Computed values

When unstrained VO2 (phase not stated) is measured, the band gap is 0.6 eV (approximate value). We ran HSE12s on paramontroseite VO₂ (biaxially strained by -1.2% in the (010) plane) (remark: doubtful) and found that its computed electronic band gap is 2.00 eV.
We ran DFT-HSE06 on Al₂GeSe [I-42d] (biaxially strained by +3% in the (001) plane) and found that its computed electronic band gap is 1.80 eV.
When Sc₂TiN₃ [P-3m1] (in the Sc₂HfN₃ lattice) is calculated with DFT-HSE06, the computed electronic band gap is 0.00 eV.
When LaAu2AgAl2 [P-3m1] is calculated with HISS, the computed electronic band gap is 0.00 eV.
When VSb₂ [I4/mcm] (biaxially strained by -1% in the (110) plane) is calculated with HISS, the computed electronic band gap is 0.00 eV.
When RbKAs2F8 [C2] is calculated with HISS+SOC, the computed electronic band gap is 6.98 eV.
As measured, In0.5Ga0.5As (alloy, F-43m) has a band gap of 0.72 eV (polycrystal, 300 K, direct, n = 5e16 to 2.5e18 cm-3, photoconductivity). We ran PBE0-1/3 on CuAu-I ordered In₀.₅Ga₀.₅As and found that its computed electronic band gap is 1.71 eV.
When unstrained Mg2SiO4 (forsterite, Pnma) is measured, the band gap is 8.4 eV (single crystal). We ran DFT-r2SCAN on Mg2SiO4 [P-3m1] (+2% biaxial strain in the (0001) plane) and found that its computed electronic band gap is 5.42 eV.
Experimentally, C (diamond, Fd-3m) has a band gap of 5.45 eV (undoped). We ran HISS on C [Fd-3m] (+3.38% shear strain between [001] and [110]) and found that its computed electronic band gap is 5.98 eV.
We ran DFT (LDA) on CsRbSn2O3 [C2] (on the lattice of CsKSn2O3) and found that its computed electronic band gap is 1.31 eV.
When KNaSb₂O₄ [C2] is calculated with DFT-PBEsol, the computed electronic band gap is 1.85 eV.
When Cs₄Ca₂Te₃S [Cm] is calculated with HSE12, the computed electronic band gap is 3.23 eV.
When unstrained ScNbO4 (monoclinic wolframite-type, P2/c) is measured, the band gap is 4.8 eV (powder, UV-vis diffuse reflectance). We ran DFT-HSE06 on ScNbO₄ [Cmc2₁] (biaxially strained by +0.8% in the (001) plane) and found that its computed electronic band gap is 4.48 eV.
When Ag2CuSiTe4 [I-42m] is calculated with r²SCAN-L, the computed electronic band gap is 0.00 eV.
We ran AM05+U on CaNi₂P₂ [Fmmm] (in the SmNi₂P₂ lattice) and found that its computed electronic band gap is 0.00 eV.
When Hf₂VSe₄Te₂ [P3m1] (in the Hf₂SnSe₄Te₂ lattice) is calculated with DFT-HSE06, the computed electronic band gap is 0.00 eV.